DFT results

formula	symmetry	case	method	remark	electron effective mass [m₀]	measured
ordered Al0.5Ga0.5N	P3m1	-1.5% uniaxial strain along [1-100]	optB86b-vdW	-	0.24	-
SiO2	C2/c	-2.25% biaxial strain in the (001) plane, other dimensions held	PBE+D3	-	0.52	SiO2 (amorphous): electron mass 0.5 m_e (film, tunnelling effective mass, thermally grown thin oxide, Fowler-Nordheim tunnelling)
Sr2PbSnO6	I4/m	at 6 GPa	AM05	-	0.25	-
ordered SnS1.75Se0.25	Cm	+3% biaxial strain in the (100) plane	PBE+D3(BJ)	doubtful	0.39	-
BaSrHf2O6	P4/mmm	-	MS2	-	0.46	-
GeSiN2O	Cc	+1.5% biaxial strain in the (100) plane	GLLB-SC	-	0.43	-
CdGa2S4	Fd-3m	on the lattice of CdIn2S4	GGA-PBEsol	-	0.06	unstrained CdGa2S4 (I-4): electron mass 0.19 m_e (single crystal, in the basal plane, 10 K, analysis of measured exciton spectra)
CdSn3O4	P4mm	on the lattice of MgSn3O4	rev-vdW-DF2	doubtful: the gap is so narrow that the bands may be inverted	0.86	-
PbCdSeTe	R3m	-	r²SCAN	doubtful: the gap is so narrow that the bands may be inverted	0.18	-
ordered Ga0.75Al0.25N	Cm	-	LDA	-	0.22	-
InAl2N3	Immm	on the lattice of GaAl2N3	r²SCAN	-	0.38	-
In6Te2Se3S	Cm	-	r²SCAN+D3(BJ)	-	0.14	-